{"formula": "monoclinic Ag1 As1 S2", "sg": "Cc, #9", "xc": "r2SCAN+rVV10", "volume per atom [Å³ per atom]": 20.8, "lab value": "Ag1 As1 S2 (R-3): volume 21.44 Å³/atom (diffraction)"}
{"formula": "monoclinic O3 Sb2", "sg": "Cc, #9", "xc": "r2SCAN+rVV10", "calculated bandgap energy [eV]": 2.30, "lab value": "O3 Sb2 (Fd-3m): optical gap 4.0 eV (roughly, for indirect transitions, at an unstated temperature, by optical measurements)"}
{"formula": "hexagonal Hf6RuSb2 (hafnium ruthenium antimonide)", "sg": "P-62m, #189", "xc": "r2SCAN meta-GGA", "ω_log [meV]": 9.4, "intrinsic London penetration depth calculated with r²SCAN [nm]": 80, "intrinsic coherence length ξ0 from r²SCAN [nm]": 96, "r2SCAN superconducting gap anisotropy on the Fermi surface [%]": 44, "electron–phonon coupling constant times mean square phonon energy in r2SCAN [meV²]": 106}
{"formula": "tetragonal intermetallic Zr5NiAl2", "sg": "I4/mcm, #140", "xc": "r2SCAN+rVV10", "remark": "the magnetic order is undecided", "net magnetic moment μ [μB/atom]": 0.31}
{"formula": "tetragonal intermetallic RbIn4", "sg": "I4/mmm, #139", "xc": "r2SCAN meta-GGA", "phonon-limited resistivity at 300 K along the most conductive direction (r2SCAN) [μΩ-cm]": 17.50, "maximum-to-minimum directional resistivity ratio from the r²SCAN functional": 3.53, "phonon contribution to the resistivity at 77 K (Ziman formula, r2SCAN meta-GGA) [μΩ-cm]": 5.10, "phonon-limited (1/ρ)(dρ/dT) at T = 300 K from r2SCAN [% per K]": 0.341, "Drude relaxation time at 300 K [fs]": 10.2, "intraband plasma energy at the r2SCAN level [eV]": 4.58}
{"formula": "triclinic Tl4Ta2S11 (thallium tantalum sulfide)", "sg": "P-1, #2", "xc": "r2SCAN+rVV10", "calculated bandgap energy [eV]": 1.59}
{"formula": "orthorhombic NaLiBa2Sb2 (sodium lithium barium antimonide)", "sg": "Pmmn, #59", "xc": "DFT (PBE)", "net magnetic moment μ [μB/atom]": 0.00}
{"formula": "orthorhombic O11 Sb8", "sg": "Imm2, #44", "xc": "r2SCAN meta-GGA", "net magnetic moment μ [μB/atom]": 0.00}
{"formula": "Hf3InC", "sg": "Pm-3m", "case": "wavelength: 633, thickness: 10", "xc": "PBEsol, for the best-conducting or the mean polarisation", "lowest plasmon energy for the most conductive or the average polarisation [eV]": 16.59}
{"formula": "monoclinic MgBe2Cl6 (magnesium beryllium chloride)", "sg": "C2/m, #12", "xc": "r2SCAN+rVV10", "wavenumber of the softest optical phonon [cm^-1]": 77, "frequency of the highest optical mode at the Γ point (LO–TO splitting included) [cm^-1]": 680, "total width of the hyperbolic bands [cm^-1]": 301, "wavenumber of the lowest infrared-active vibration [cm^-1]": 103}
{"formula": "Th2Cu2Se", "sg": "R-3m", "xc": "r2SCAN meta-GGA", "net magnetic moment μ [μB/atom]": 0.00}
{"formula": "Ac4BiSb3O4", "sg": "Pm", "xc": "r2SCAN+rVV10", "net magnetic moment μ [μB/atom]": 0.00}